- tetragonal Ta2Zr2GeSi in #99: SCAN density of states within about 0.2 eV of the Fermi energy 0.633 states/eV per atom
- TiWCu in P4/nmm, +1.2% biaxial strain in the (110) plane: r2SCAN meta-GGA density of states within about 0.2 eV of the Fermi energy 0.498 states/eV per atom, orientationally averaged unscreened plasma frequency 4.346 eV, bulk resistivity × MFP, directional mean 12.22 10⁻¹⁶ Ω m², ΔE vs. the undeformed cell 4.313 meV atom⁻¹, mean in-plane stress (negative in compression) 3.881 GPa
- tetragonal LuCoSi in #129: HISS frequency of the lowest Γ-point optical mode (negative values denote imaginary frequencies) 107.6 cm^-1
- cubic NO2: rVV10 frequency of the lowest Γ-point optical mode (negative values denote imaginary frequencies) 56.25 cm^-1
- rhombohedral Mg2Zn3O5 in #160: rigid-ion Morse (force field) V/N 12 A^3/atom
- hexagonal CaO in #186: HSE06 hybrid DFT calculated VBM–CBM gap 4.8 eV [experiment: CaO (Fm-3m): band gap = 6.9 eV (direct, optical)]
- HfIrCu in Cmcm, +1.6% biaxial strain in the (010) plane: PET-OMat-S (machine-learned potential) V/N 17 A^3/atom
- tetragonal MnRh2Al3 in #123, +2% (110) biaxial strain: PBEsol+DMFT calculated VBM–CBM gap 0.0 eV
- tetragonal InGaBi2 in #115: BLYP V/N 40 A^3/atom
- orthorhombic As2Te5 in #43: HSE06 hybrid DFT CBM effective mass 0.34 m₀
- monoclinic In6As2PSb3 in #12: rev-vdW-DF2 calculated VBM–CBM gap 0.0 eV
- AgZrZnSn in Pmmm, on the lattice of MgZrZnSn: r2SCAN meta-GGA mean nearest-neighbor separation 2.992 Å, average nearest-neighbor distance at the 12-coordinate Ag site 3.025 Å
- monoclinic K2CdThTe4 in #10: r2SCAN meta-GGA average electronic part of the relative permittivity 6.371, polarization-averaged long-wavelength refractive index 2.524
- TiZr5N6 in P4/mmm: HSE06 hybrid DFT formation energy from the elements -1.8 eV atom⁻¹
- MgB2SeS3 in Cm, +0.75% biaxial strain in the (100) plane: DFT-LDA ΔE vs. the undeformed cell 0.638 meV atom⁻¹, mean in-plane stress (negative in compression) 0.878 GPa
- rhombohedral Mg2Pb3S3Se2 in #166, -1% (10-10) biaxial strain: MACE-MPA-0 (machine-learned potential) V/N 24 A^3/atom
- tetragonal Li5PTe in #123: r2SCAN meta-GGA (remark: doubtful: two programs disagree under PBEsol) εs 35
- rhombohedral GaAlN2 in #166, shear strain of +3% between the [0001] and [1-100] directions: MACE-MPA-0 (machine-learned potential) ΔE vs. the undeformed cell 2.637 meV atom⁻¹, τ 3.119 GPa
- monoclinic Hg2InAlCl4 in #8: DFT (PBEsol) aggregate shear-wave velocity VS 0.879 km s⁻¹, elastic-constant Debye temperature TD 94.57 K
- trigonal InAl3N2As2 in #156, shear strain of +3.6% between the [1-100] and [11-20] directions: PBEsol+D3(BJ) density of states within about 0.2 eV of the Fermi energy 0.076 states/eV per atom
- tetragonal ZrIr2Ga in #139: DFT (PBEsol) formation energy from the elements -0.8 eV atom⁻¹
- tetragonal BeCu2SnTe4 in #82, [100] axis strained by -2.4%, remaining dimensions unchanged: r2SCAN meta-GGA (remark: without LO-TO splitting) highest-frequency Γ mode without LO–TO splitting 440 cm^-1
- ZnTe: PBEsol+U V/N 28 A^3/atom [experiment: volume = 28.22 Å³/atom (diffraction)]
- tetragonal YV2Ga2 in #139, at p = 20 GPa: r2SCAN meta-GGA density of states within about 0.2 eV of the Fermi energy 0.818 states/eV per atom